lead titanium tin oxide Pb₅Ti₆SnO₁₈ (space group P4mm, No. 99) by r²SCAN+rVV10 → bulk modulus B 83 GPa
CaFeN2 (space group P21/c) by r2SCAN → maximum local moment m_max 1.56 Bohr magnetons, spontaneous magnetization 0.00 T, magnitude of the spin polarisation P at the Fermi energy 0.00 %, E(lowest non-FM order) − E(FM) -143.1 meV per magnetic atom
Mn-Ru compound MnRu (space group P6̄m2, No. 187) by r2SCAN → maximum local moment m_max 3.43 Bohr magnetons, spontaneous magnetization 0.00 T, magnitude of the spin polarisation P at the Fermi energy 0.00 %, E(lowest non-FM order) − E(FM) -263 meV per magnetic atom
niobium tungsten manganese germanide Nb₇WMn₄Ge₂ (space group Pmm2, No. 25) by r2SCAN → average volume per atom 16 A^3/atom
Co-Cu compound CoCu₇ (space group Fm3̄m, No. 225) by r2SCAN → shear modulus G 62 GPa, E 166 GPa
Sc-Ni-Al compound ScNi₄Al₃ (space group R3̄m, No. 166), (112̄0) surface, no spin by r2SCAN → surface energy γ 1.6 J m-2
PdPS (space group Pbcn, No. 60) by r²SCAN+rVV10 → E_f -0.5 eV atom⁻¹
strontium scandium zirconium arsenide SrScZrAs₃ (space group P2₁/m, No. 11) by r2SCAN → calculated Eg 0.0 eV
hafnium tantalum cobalt boride HfTa₂CoB₃ (space group Cmcm, No. 63) by r2SCAN → E_f -0.7 eV atom⁻¹
NiTeSe₅ (space group P1, No. 1) by r²SCAN+rVV10 → average volume per atom 24 A^3/atom
potassium thallium yttrium telluride KTl₈YTe₆ (space group I4/m, No. 87) by r²SCAN+rVV10 → volumetric mass density 8.02 g/cm^3, energy relative to competing phases 1 meV/atom, cohesive energy (E_coh) 3.12 eV atom⁻¹
Fe3Co4 (space group R3), (10-11) surface by r2SCAN → surface energy γ 2.6 J m-2
calcium gallium tin nitride Ca₂GaSnN₃ (space group P2₁/c, No. 14) by r2SCAN → average volume per atom 15 A^3/atom
titanium telluride TiTe₂ (space group R3̄m, No. 166) by r²SCAN+rVV10 → average volume per atom 28 A^3/atom; vs expt.: TiTe2 (P-3m1): volume 26.76 Å³/atom (diffraction)
V-Mo compound VMo (space group Fd3̄m, No. 227) by r2SCAN → total magnetic moment per atom 0.0 μ_B/atom
strontium bromide SrBr₂ (space group Pnma, No. 62) by r2SCAN → E_f -2.4 eV atom⁻¹; vs expt.: SrBr2 (P4/n): formation enthalpy -716 kJ/mol, or -2.47 eV/atom (298 K)